DFT results

monoclinic Ac5Pd2O12 (space group C2/m)
functional: DFT (r2SCAN)
volumetric mass density: 8.07 g/cm3
decomposition energy (negative if stable): 12 meV/atom
crystal binding energy relative to isolated atoms: 5.73 eV atom⁻¹
N(EF): 0.39 per eV per atom

tetragonal Hg5TeSe4 (space group I-4m2)
functional: DFT (r2SCAN)
bulk elastic modulus: 46 GPa

HfTaGe (space group I4/mmm)
functional: r²SCAN+rVV10
G: 76 GPa
Young's modulus E: 199 GPa

triclinic Pb16Zr15WO48 (space group P1)
functional: DFT (r2SCAN)
magnetic moment: 0.00 μB per atom

monoclinic Cu8Mg4Ge4Te15Cl(001) surface (space group Cm)
functional: DFT (r2SCAN)
E_surf: 0.32 J/m^2

monoclinic Zr2Se2S (space group P2_1/m)
functional: r²SCAN+D4
formation energy from the elements: -1.66 eV atom⁻¹

tetragonal Mg2Pt6B (space group P4/mmm), Mg_i center
functional: DFT (r2SCAN)
M_tot(host cell + one Mg atom) − M_tot(host cell): 0.00 μB

BaBiO(BO3) (space group Pna21)
functional: hybrid DFT (HSE06)
calculated minimum vertical gap between the valence and conduction bands: 5.20 eV
bandgap calculated with spin–orbit coupling (SOC): 4.36 eV

HfTiC2 (space group R-3m)
functional: r²SCAN, from the Fermi surface
direction-averaged plasma frequency: 3.79 eV

hexagonal close-packed nickel
functional: DFT (r2SCAN)
volume: 10.6 A^3/atom
expt.: Ni (Fm-3m): volume = 10.94 Å³/atom (293 K, diffraction)

MgV2O5 (space group Cmcm)
functional: hybrid DFT (HSE06)
calculated minimum vertical gap between the valence and conduction bands: 3.86 eV

orthorhombic Li2SrMg10 (space group Fmmm)
functional: RPBE
adsorption energy of atomic hydrogen at the GGA-RPBE level: -0.26 eV